Simulation summary

Formula  Symmetry  Case  measured  Functional  Remark  Result
C22H12S4  P-1, #2  -  volume = 10.92 Å³/atom (93 K, diffraction)  HSE06+D3  -  atomic volume 11.2 A^3/atom
KUCuS3  Cmcm, #63  -  a = 3.971 Å (single crystal, 293 K, single-crystal X-ray diffraction, on the paper's own axes)  GGA-PBEsol  -  mass density 5.340 g/cm^3; ⟨d_NN⟩ 2.505 Å; a-axis length 3.878 Å; cell length b 13.88 Å; lattice parameter c 10.09 Å; average distance from the S site to its first coordination shell 2.313 Å
InAl5As4P2  P3m1  -  -  GGA-PBEsol  without LO-TO splitting  highest phonon wavenumber at q = 0 (without LO–TO splitting) 439 cm^-1
CoPtTi2Si4  Pm, #6  -  -  GGA-PBEsol  -  atomic volume 13.9 A^3/atom
CoAu5Ga2Bi2  P3m1, #156  -  -  mBEEF  doubtful: it includes the strain energy of another functional's geometry  enthalpy of formation -0.03 eV/atom
Ge2Ga2Te5  P-3m1  -  -  LDA  doubtful: it includes the strain energy of another functional's geometry  enthalpy of formation -0.13 eV/atom
ordered Sr0.25Ca0.75Cu  P3m1, #156  -1% uniaxial strain along [1-100]  -  LDA  -  density of states within about 0.2 eV of the Fermi energy 0.530 states/eV per atom
Co3PtNi2  I41/amd  +2.4% biaxial strain in the (001) plane  -  GGA-PBEsol  -  density of states within about 0.4 eV of the Fermi energy 1.177 states/eV per atom; spin polarization around the Fermi energy -63.46 %; maximum local spin moment 1.757 μB; strain energy 10.02 meV per atom; average of the two in-plane principal stresses (tension taken as positive) 5.770 GPa
BaIrIn2  Cmcm, #63  at 3 GPa  BaIrIn2 (Cmcm) at ambient pressure: volume = 25.71 Å³/atom (diffraction)  MACE-MPA-0 (machine-learned potential)  -  atomic volume 25.4 A^3/atom
SmAsO4  I41/a  +1.6% biaxial strain in the (001) plane  -  PET-OMat-S (machine-learned potential)  -  atomic volume 12.9 A^3/atom
ordered As2S1.5Te1.5  -  2D sheet, -1.5% biaxial strain in its plane  -  GGA-PBEsol  -  ⟨d_NN⟩ 2.535 Å; height difference Δz between the highest and lowest atoms 6.926 Å; shortest As–neighbor distance in the first coordination shell 2.344 Å; maximum first-shell As–neighbour separation r_max 3.265 Å
α-GeSe  Pnma  -3% biaxial strain in the (001) plane  unstrained GeSe (Pnma): band gap = 1.0 eV (single crystal, optical absorption)  PBEsol0  -  calculated energy gap 1.74 eV